First-principles data

crystal; space group; observed; functional; calculated Eg [eV]
Ni2La3B2N3; I4/mmm; band gap = 0 eV (a metal, no gap); DFT-r2SCAN; 0.00